crystal & symmetry & case & theory & remark & result & expt. \\
\hline
LuScSi2O7 & C2, monoclinic & sheared by +5.4% between the [010] and [001] axes & HSEsol & - & calculated E_g 6.6 eV & - \\
PdNiGe2 & Pmn2_1, orthorhombic & ε_biax = +2.25% in the (001) plane, all other strains zero & SevenNet-l3i5 (machine-learned potential) & - & strain energy per atom 13.39 meV per atom; average in-plane stress (tensile positive) 5.936 GPa & - \\
In2Al2NAs3 & Pm, monoclinic & -1.2% uniaxial deformation along [100] & DFT (LDA) & - & unit-cell parameter a 5.348 Å; length of lattice vector b 3.818 Å; unit-cell edge length c 8.057 Å; crystal density 5.273 g/cm^3; mean nearest-neighbour (NN) spacing 2.247 Å; shortest As–X distance (X in the first shell) 2.408 Å & - \\
Sb2SeTe2 & R3m, rhombohedral & - & DFT (LDA) & doubtful: it includes the strain energy of another functional's geometry & formation energy from the elements -0.1 eV atom⁻¹ & - \\
MgZnO2 & Pmn2_1, orthorhombic & - & DFT-PBEsol & - & formation energy from the elements -2.1 eV atom⁻¹ & - \\
GaAlO3 & R32 & - & DFT-PBEsol & - & static relative permittivity 13 & - \\
MoReS4 & P-6m2, hexagonal & under an applied pressure of 1 GPa & optB86b-vdW & - & net magnetization 0.1 μ_B/atom & - \\
LiNiNbO4 & P4_322, tetragonal & - & DFT-r2SCAN & - & largest atomic spin magnetic moment 1.680 Bohr magnetons & - \\
Ti4CoNiCu2 & P4mm, tetragonal & - & DFT-r2SCAN & - & average DOS within approximately ±0.2 eV of the Fermi level 0.726 states/eV per atom; spin polarisation near the Fermi level -13.48 %; largest atomic spin magnetic moment 1.514 Bohr magnetons & - \\
Cs2CdS2O6 & R-3m & - & DFT-PBEsol & - & volume per atom 17 Å3/atom & - \\
Rb2Te & P63/mmc & at 6 GPa & GW (G₀W₀@PBEsol) & - & calculated E_g 3.5 eV & Rb2Te (phase not stated) at ambient pressure: band gap 3.3 eV \\
CuPt & P4/mmm, tetragonal & under an applied pressure of 6 GPa & DFT-PBE & - & unit-cell parameter a 2.750 Å; unit-cell edge length c 3.579 Å; crystal density 15.87 g/cm^3; mean nearest-neighbour (NN) spacing 2.642 Å; shortest Pt–X distance (X in the first shell) 2.642 Å; longest Pt–X distance (X = first-shell neighbor) 2.750 Å & CuPt (hongshiite, R-3m) at ambient pressure: density 15.75 g/cm³ \\
Pb2SeTe & P4mm, tetragonal & +1% uniaxial deformation along [001] & DFT-r2SCAN & - & lowest zone-center optical phonon frequency (negative if imaginary) -39.79 1/cm & - \\
MgZnAl4O8 & F-43m & - & DFT-PBE & - & Hill-averaged shear modulus G_H 99.67 GPa; polycrystalline Young's modulus (Hill) 253.6 GPa; C11 266.2 GPa; C12 145.1 GPa; C44 139.2 GPa & - \\
LiFeS2 & C2/m, monoclinic & - & PW91 & - & net magnetization 0.0 μ_B/atom & - \\
Be3CaO4 & Amm2, orthorhombic & - & DFT-PBE & - & calculated minimum direct energy gap 3.829 eV & - \\
As2S3 & - & sheet & PBE+D3 & - & electron affinity χ 3.7 eV & - \\
In3AlP2As2 & Cm, monoclinic & - & GW (G₀W₀@PBE) & - & calculated E_g 1.3 eV & - \\
HfGeO4 & Cmmm, orthorhombic & biaxially strained by -2.4% in the (010) plane & MACE-MPA-0 (machine-learned potential) & - & volume per atom 11 Å3/atom & unstrained HfGeO4 (I41/a): volume 10.34 Å³/atom (diffraction) \\
In2Ga3Al3N8 & Pm, monoclinic & - & PET-OMat-S (machine-learned potential) & - & formation energy from the elements -0.7 eV atom⁻¹ & - \\
WSeTe & P63mc & - & PBE+D3(BJ) & - & volume per atom 22 Å3/atom & - \\
gamma-TaNO & - & biaxially strained by +1.6% in the (001) plane & DFT-r2SCAN & - & calculated E_g 2.6 eV & unstrained TaNO (C2/m): optical gap 2.15 eV (roughly, at an unstated temperature) \\
beta-tin Ge & I4_1/amd, tetragonal & - & DFT-PBEsol & - & average DOS within approximately ±0.2 eV of the Fermi level 0.390 states/eV per atom; average band velocity magnitude at E_F 13.68 10⁵ m/s; Hill-averaged shear modulus G_H 40.94 GPa; polycrystalline Young's modulus (Hill) 104.7 GPa; energy relative to the Cmcm phase 73.69 meV per atom; VRH Poisson's ratio 0.279 & Ge (Fd-3m): shear modulus 54.5 GPa (isotropic aggregate from single-crystal data), Young's modulus 131.7 GPa (298 K), Poisson's ratio 0.279 \\
TaNb2VO10 & Pm & - & DFT-PBE & - & calculated minimum direct energy gap 1.802 eV & - \\